indium, (001)-oriented film, about 13 Å thick, with tin in place of the outermost indium; PBEsol; mean distance to the nearest neighbour: 2.962 Å; height between the outermost atoms: 9.491 Å; distance from a replaced site to the nearest atom of the rest of the film: 2.903 Å
ordered Mg0.25Zn0.75O (Cm); r2SCAN; lattice constant a: 21.50 Å; lattice constant b: 3.254 Å; lattice constant c: 5.612 Å; density: 4.981 g/cm³; mean distance to the nearest neighbour: 1.969 Å; β of the conventional cell: 105.1 °
GaZnInO4 (R3m), N substituting for O (next to 1 Ga and 3 In), 1 in 16; r2SCAN+D3(BJ); substitution energy: 5.33 eV
MgAg2Al(110) (Fm-3m), thickness t = 4.6 Å; PBE; mean distance to the nearest neighbour: 2.794 Å; distance between the film's outermost nuclei: 2.572 Å; shortest distance between two atoms: 2.761 Å
YScAl2O6 (R3); AM05; formation energy: -3.21 eV per atom
PdSbSe (P213), (001) surface, 9.5 Å film; PBE; work function: 4.67 eV
15R-silicon carbide (R3m), B-on-C substitution (BC) (site 2 of 5), 1 in every 20 substituted; PBE; lattice constant a: 3.100 Å; lattice constant c: 38.22 Å; mean distance from the doped site to its 4 nearest neighbours: 1.956 Å; change in volume per atom: 1.103 %
face-centered cubic palladium(111), thickness t = 20.1 Å; RPBE; work function: 4.88 eV; vs lab value: work function 5.55 eV ((111) face)